Computed values

At the DFT (LDA) level, Sn3CGe2 [P3m1, #156] shows a bulk modulus K of 70 GPa.
According to rigid-ion Morse (force field), scandium orthoaluminate [R3, #146] (ordered, space group R3, 50% unlike pairs) has a bulk modulus K of 236 GPa. In the lab, ScAlO3 (orthorhombic perovskite, Pnma) shows a bulk modulus of 218 GPa (298 K).
According to DFT (PBE), rock-salt zirconium(IV) carbide [Fm-3m, #225] has a bulk modulus K of 223 GPa. In the lab, it shows a bulk modulus of 223.1 GPa (rock salt, single crystal, from stiffness constants).
According to PET-MAD-S 1.6+D3(BJ) (machine-learned potential), zuktamrurite (iron diphosphide) has a bulk modulus K of 175 GPa.
According to PET-MAD-S 1.6 (machine-learned potential), ZrTaNb2N4 [P3m1, #156] has a bulk modulus K of 246 GPa.
According to DFT (r2SCAN), NiAs-type aluminum monophosphide [P63/mmc, #194] has a bulk modulus K of 114 GPa. Experimentally, AlP (F-43m) has a bulk modulus of 95 GPa.
According to PET-OMat-S (machine-learned potential), SrVAs2 [I4/mmm] has a bulk modulus K of 64 GPa.
At the DFT (PBE) level, HfN [P63/mmc] shows a bulk modulus K of 263 GPa. Experimentally, HfN (rock salt, Fm-3m) has a bulk modulus of 306 GPa (from single-crystal elastic constants).
At the DFT (PBE) level, CuPt-ordered Ga0.5Al0.5As [R3m, #160] shows a bulk modulus K of 64 GPa.
According to PET-OMat-S (machine-learned potential), Mo2TiN3 [P-6m2, #187] has a bulk modulus K of 314 GPa.
According to MACE-MPA-0+D3(BJ) (machine-learned potential), Zn3InScO6 [R3m, #160] has a bulk modulus K of 139 GPa.
At the PET-MAD-S 1.6 (machine-learned potential) level, ordered Cs0.6K0.4Cl [P4/mmm, #123] shows a bulk modulus K of 19 GPa.
According to AM05, ThNi2 [Fd-3m, #227] has a bulk modulus K of 144 GPa.
According to revPBE, delta-tantalum(III) nitride has a bulk modulus K of 321 GPa. Measurements on TaN (P-6m2) find a bulk modulus of 369 GPa (powder, synchrotron XRD in a diamond anvil cell to 41 GPa).
According to DFT (PBEsol), hafnium(IV) carbide [Fm-3m, #225] (fixed TiC cell) has a bulk modulus K of 548 GPa. In experiments on unstrained HfC (rock salt, Fm-3m), the bulk modulus is 243 GPa (single crystal, from measured single-crystal elastic constants).
At the SevenNet-l3i5 (machine-learned potential) level, HfTa3C2N2 [P3m1, #156] shows a bulk modulus K of 270 GPa.
According to PET-OMat-S (machine-learned potential), NaVO2S [P4/mmm, #123] has a bulk modulus K of 117 GPa.
According to PET-OMat-S (machine-learned potential), pyrite-type SnO2 [Pa-3] has a bulk modulus K of 188 GPa. Experiment gives it a bulk modulus of 246 GPa (powder, multi-anvil X-ray diffraction).
According to PET-OMat-S (machine-learned potential), LaAg [Pm-3m] has a bulk modulus K of 48 GPa. Measurements on it find a bulk modulus of 48.9 GPa (270 K, from measured elastic constants).
According to PET-OMat-S (machine-learned potential), Hf2ZrWN4 [Cmmm, #65] has a bulk modulus K of 282 GPa.
According to PET-MAD-S 1.6 (machine-learned potential), InGaAlP3 [P3m1, #156] has a bulk modulus K of 75 GPa.
At the MACE-MPA-0 (machine-learned potential) level, Hf3Si3N8 [C2] shows a bulk modulus K of 167 GPa.
According to DFT (PBEsol), ordered Mg0.75Zn0.25Se [Cmmm, #65] has a bulk modulus K of 68 GPa.
According to DFT (LDA), ordered PbS0.5Se0.5 [R-3m, #166] has a bulk modulus K of 62 GPa.
At the rev-vdW-DF2 level, aluminium nitride [P-6m2, #187] shows a bulk modulus K of 104 GPa. As measured, AlN (wurtzite, P63mc) has a bulk modulus of 210 GPa (300 K).
At the DFT (PBE) level, ordered Hg0.5Zn0.5S [R3m, #160] (fixed CdZnS2 cell) shows a bulk modulus K of 62 GPa.
At the DFT (PBE) level, Mg7Hf [Fm-3m, #225] shows a bulk modulus K of 45 GPa.
According to SevenNet-l3i5 (machine-learned potential), SnSi3 [P-4m2] has a bulk modulus K of 62 GPa.
At the PET-OMat-S (machine-learned potential) level, Sr2FeMnO6 [Fm-3m] shows a bulk modulus K of 123 GPa.
According to SevenNet-0 (machine-learned potential), Zr2Ti2VN5 [R-3m, #166] has a bulk modulus K of 224 GPa.
At the DFT (PBE) level, ordered ZnSn0.5Ge0.5O3 [R3, #146] shows a bulk modulus K of 179 GPa.
At the PBE+D3(BJ) level, ordered In0.25Ga0.75Se0.5S0.5 [P3m1, #156] shows a bulk modulus K of 32 GPa.